## Sn5SbTe4 [R-3m]
G₀W₀@r2SCAN results
band narrowing at E_F from r2SCAN to G0W0: -1 %
occupied bandwidth from G₀W₀ on top of r²SCAN: 8.14 eV
quasiparticle residue Z_F at the Fermi surface in G₀W₀ starting from r2SCAN: 0.736

## Nb8V [I4/mmm], (105) surface
DFT-r2SCAN results
E_surf: 2.4 J/m2

## Hf5Ge3 [I4/mcm], (111) surface
DFT-r2SCAN results
E_surf: 1.9 J/m2

## K3AlTe3 [P21/c]
DFT-HSE06 results
calculated E_gap: 3.0 eV

## sulvanite-type Cu₃TaTe₄
PBEsol, with the gap widened to HSE06's results
high-frequency dielectric constant with the band gap corrected to the HSE06 value: 8.6
static dielectric constant ε_0 with a scissor correction to the HSE06 gap: 9.0

## Co₄Be₃B (104) [P4/mmm]
DFT-PBEsol results
WF: 5.1 eV

## Cd₂Zn₂SeS₃ [C2]
derived from AMSET without the carriers' screening of phonons (r2SCAN's bands fitted to HSE06's, with spin-orbit coupling), and from the phonons' Boltzmann equation (r2SCAN+rVV10) results
maximum n-type thermoelectric figure of merit at 900 K (κ_L scaled from 300 K): 0.175

## Ag₃AsS₄ (010) [Pmn2₁]
r2SCAN+rVV10 results
E_vac − E_VBM: 5.7 eV

## ThCo₂Ni₃ (221) [Cmmm]
DFT-r2SCAN results
WF: 3.9 eV

## Ta₄NbB₆ (010) [Cmmm]
DFT-r2SCAN results
E_surf: 4.0 J/m2

## NbNiGe₂ (112) [P4/nmm]
DFT-r2SCAN results
E_surf: 1.7 J/m2

## alpha-Ga₄GeO₈
DFT-r2SCAN results
compression modulus: 176 GPa

## Y₂Sc₂Ga₂O [I4/mmm]
DFT-HSE06 results
mass per unit volume: 4.93 g/cm³
decomposition energy (negative if stable): -55 meV atom⁻¹

## NbS₂BrCl [P1̄]
r2SCAN+rVV10 results
compression modulus: 29 GPa

## Sn₂TeS [P2₁/m]
DFT-r2SCAN results
modulus of elasticity in shear: 16 GPa
Young's modulus E: 40 GPa

## Tb2OCl3 [C2/m], (20-1) surface
r2SCAN+rVV10 results
E_surf: 0.2 J/m2

## La₂Zr₂O₇ pyrochlore
DFT-HSE06 results
E_form: -3.7 eV/atom
lab value: formation enthalpy = -4102 kJ/mol (powder, 298 K, high-temperature oxide melt drop solution calorimetry)

## CaY₂Ge₄O₁₂ [Cmme]
r2SCAN+rVV10 results
volume: 13 Å^3/atom

## Sc₄S₃ [Cmmm]
DFT-r2SCAN results
r2SCAN electron-phonon resistivity at room temperature in the lowest-resistivity direction, including any SOC correction: 38.34 uOhm cm

## Co3ZnN [Pm-3m]
DFT-r2SCAN results
E_form: -0.1 eV/atom

## TaIr₈ (301) [I4/mmm]
DFT-r2SCAN results
E_surf: 2.6 J/m2

## MgGaON [Pca2₁]
DFT-HSE06 results
magnetic moment per atom: 0.0 μB/atom

## Ta₃Al₂C [P4₁32]
DFT-r2SCAN results
line resistivity at 8 nm linewidth and 300 K (square cross-section, r2SCAN): 119.8 uOhm cm

## CsNb₄O₆ [P4/mmm]
r2SCAN, from the optical spectrum results
intraband plasma energy ħω_p: 3.30 eV